Computed values

vdW-DF-cx run on AgTaS3 (R3c, rhombohedral) (remark: without LO-TO splitting) finished: highest Γ-point phonon frequency = 461 1/cm
MACE-MPA-0 (machine-learned potential) run on Na2SO (P31m, trigonal) (remark: without LO-TO splitting) finished: highest Γ-point phonon frequency = 671 1/cm
PET-MAD-S 1.6 (machine-learned potential) run on ZrSi2C3 (P63mc, hexagonal) (remark: without LO-TO splitting) finished: highest Γ-point phonon frequency = 860 1/cm
GFN1-xTB (tight binding) run on Sn2Si4CGe5 (Cm, monoclinic) (remark: without LO-TO splitting) finished: highest Γ-point phonon frequency = 445 1/cm
PBE run on CdZnS2 (P3m1, trigonal), -4.5% biaxial strain parallel to (0001), zero out-of-plane strain (remark: without LO-TO splitting) finished: highest Γ-point phonon frequency = 363 1/cm
PBEsol run on Sn2Ge3SiN8 (Cm), +1% biaxial strain in the (001) plane (remark: without LO-TO splitting) finished: highest Γ-point phonon frequency = 843 1/cm
rigid-ion Morse (force field) run on rutile SnO2 (P42/mnm), +3.6% shear strain between [001] and [100] (remark: without LO-TO splitting) finished: highest Γ-point phonon frequency = 859 1/cm [observed: unstrained SnO2 (rutile, P42/mnm): highest zone-centre phonon 779.5 cm⁻¹ (powder, 80 K, Raman spectroscopy)]
MACE-MPA-0 (machine-learned potential) run on TiWSi4 (F222, orthorhombic) (remark: without LO-TO splitting) finished: highest Γ-point phonon frequency = 391 1/cm
SevenNet-0 (machine-learned potential) run on Rb2Co3S4 (Fmmm) (remark: without LO-TO splitting) finished: highest Γ-point phonon frequency = 354 1/cm
PBEsol run on Cu4ClI3 (Cm, monoclinic) (remark: without LO-TO splitting) finished: highest Γ-point phonon frequency = 207 1/cm
Stillinger-Weber (force field) run on Cd2HgS2Se (P3m1, trigonal) (remark: without LO-TO splitting) finished: highest Γ-point phonon frequency = 366 1/cm
SevenNet-l3i5 (machine-learned potential) run on Pd3Au3Sn2 (Pmm2) (remark: without LO-TO splitting) finished: highest Γ-point phonon frequency = 152 1/cm
PBE run on CsHgIBr2 (P4/mmm) (remark: without LO-TO splitting) finished: highest Γ-point phonon frequency = 114 1/cm
SevenNet-0 (machine-learned potential) run on Sc2InBiO6 (Cm, monoclinic) (remark: without LO-TO splitting) finished: highest Γ-point phonon frequency = 612 1/cm
r2SCAN run on ZnGaAlSe4 (I-4, tetragonal), external pressure of 2 GPa (remark: without LO-TO splitting) finished: highest Γ-point phonon frequency = 382 1/cm
SevenNet-l3i5 (machine-learned potential) run on PtNi3Ge2Si2 (Pm, monoclinic) (remark: without LO-TO splitting) finished: highest Γ-point phonon frequency = 373 1/cm